First-principles data

1. VGaO3 (space group Cmcm), (010) surface, 18.1 Å film: r²SCAN (remark: not the ground state) net magnetization 0.40 μB per atom
2. Mn2Fe3Ni2 (space group C2/m), (100) surface, 14.8 Å film: PBEsol (remark: not the ground state; doubtful) net magnetization 0.21 μB per atom
3. monoclinic FeCo2(001) slab (space group C2/m, no. 12), 15.8 Å thick film: HSE06 net magnetization 2.28 μB per atom
4. hexagonal SmCuSi (space group P6_3/mmc, no. 194): r²SCAN net magnetization 1.83 μB per atom
5. orthorhombic Mn3SnC (space group Cmcm, no. 63): HSE06 (remark: doubtful: it relaxed to a cell whose proportions differ from the given one's by over 8%) net magnetization 2.38 μB per atom; vs measured: Mn3SnC (cubic antiperovskite, Pm-3m): saturation moment per atom = 0.234 μB (powder, 5 K, SQUID magnetization)
6. orthorhombic dicobalt carbide (Co2C) (space group Pnnm, no. 58), (110) surface plane, 12.2 Å thick film: LDA net magnetization 0.15 μB per atom
7. orthorhombic MnPt2Zn8 (space group Immm, no. 71): r²SCAN (remark: not the ground state) net magnetization 0.32 μB per atom
8. monoclinic Fe3Pt2Ni (space group C2/m, no. 12): HSE06 net magnetization 1.89 μB per atom